Computed values

PBEsol gives Mn2CoNi (space group Pmmm) a density of states within about 0.4 eV of the Fermi level of 1.315 states/eV per atom and a largest spin moment on one atom of 2.445 μB.

r²SCAN+D3(BJ) predicts that Ga2SeS (space group P3m1) (remark: doubtful) has an electron effective mass of 0.59 electron masses.

PBE+D3(BJ) predicts that In4TeSeS2 (space group P3m1) (P3m1 ordered phase, 12% dissimilar pairs) has a volume of 29.2 Å³ per atom.

SevenNet-0 (machine-learned potential) predicts that InAlO3 (space group R32) has an elastic constant C44 of 68.55 GPa.

HSE06 predicts that orthorhombic Ag2SO4 (space group Fddd) has a calculated band gap of 2.95 eV. Experiment gives it a band gap of 3.86 eV (orthorhombic, powder, 300 K, UV-vis-NIR diffuse reflectance).

PBEsol gives La2TiBiO6 (space group R3) a magnetic moment of 0.00 μB per atom.

PBE+D3(BJ) predicts that hafnium(III) chloride (HfCl3) (space group P-31m) has a density of 5.037 g/cm³, a mean distance to the nearest neighbour of 2.507 Å, a lattice constant a of 5.993 Å, a lattice constant c of 6.038 Å and a mean distance from the Hf site to its 6 nearest neighbours of 2.507 Å.

PBEsol gives GaScN2 (space group R3m) a volume of 12.8 Å³ per atom.

PET-OMat-S (machine-learned potential) gives RuCuAl2 (space group P4/mmm) a volume of 13.4 Å³ per atom.

PBE+D3(BJ) gives Sc2I3Br3 (space group R3) a lowest optical phonon at the zone centre (negative if imaginary) of 47.27 cm⁻¹, a mean electronic relative permittivity of 4.902, a long-wavelength refractive index (mean over directions) of 2.214 and a birefringence (extraordinary less ordinary index) of -0.261.

r2SCAN gives an isolated sheet of InGaO2 (remark: doubtful) an ionization energy of 7.83 eV.

r2SCAN gives Sr2HfTiO6 (space group C2/m) a mean distance from the Ti site to its 6 nearest neighbours of 1.968 Å.

LDA predicts that an isolated sheet of W2S3Se (uniaxial strain of +1% in the sheet plane, transverse to the shortest primitive vector) (remark: doubtful) has an ionization energy of 5.60 eV.

r2SCAN gives CaIn2SiGe (space group I4mm) (remark: doubtful: it includes the strain energy of another functional's geometry) a formation energy of -0.12 eV per atom.

PET-MAD-S 1.6 (machine-learned potential) predicts that HfWN (space group Cm) has a volume of 13.4 Å³ per atom.

PW91 gives Hf5C2N3 (space group I4/mmm) (remark: doubtful: it includes the strain energy of another functional's geometry) a formation energy of -1.50 eV per atom.

PW91 gives VSiC2 (space group P63mc) (at 5 GPa) a density of states within about 0.2 eV of the Fermi level of 0.522 states/eV per atom.

PBE+U gives AgVSi2O6 (space group C2/c) a largest spin moment on one atom of 1.900 μB.

PET-OMAD-S (machine-learned potential) predicts that Ta2O5 (space group Cmmm) (+2% uniaxial strain along [010], other dimensions held) has an energy relative to the unstrained cell of 6.203 meV/atom and a uniaxial stress, positive in tension of 7.067 GPa.

RPBE gives NaKTaNbO6 (space group R3) a calculated band gap of 4.15 eV.

PBEsol gives delta-titanium(III) nitride a transverse speed of sound in a polycrystal of 6.009 km/s and an elastic Debye temperature of 942.0 K. As measured, it has a transverse speed of sound of 5.72 km/s (Brillouin scattering) and a Debye temperature of 636 K (B1, calorimetric, computed per mole of metal atoms only, low-temperature specific heat).

r2SCAN predicts that thallium arsenic selenide (Tl3AsSe3) (space group R3m) has a density of 7.291 g/cm³, a mean distance to the nearest neighbour of 2.733 Å, a lattice constant a of 10.07 Å, a lattice constant c of 7.190 Å and a mean distance from the Se site to its first shell of neighbours of 2.402 Å. In experiments on it, the density is 7.83 g/cm³ and a = 9.8, c = 7.08 Å.

CHGNet 0.3.0 (machine-learned potential) gives NbCrN2 (space group Pmm2) (uniaxial [001] strain of +2.4%, laterally clamped) an energy relative to the unstrained cell of 4.585 meV/atom and a uniaxial stress, positive in tension of 5.991 GPa.

r2SCAN gives lanthanum platinum bismuthide (LaPtBi) (space group P-6m2) (pressurized to 2 GPa) a volume of 26.3 Å³ per atom.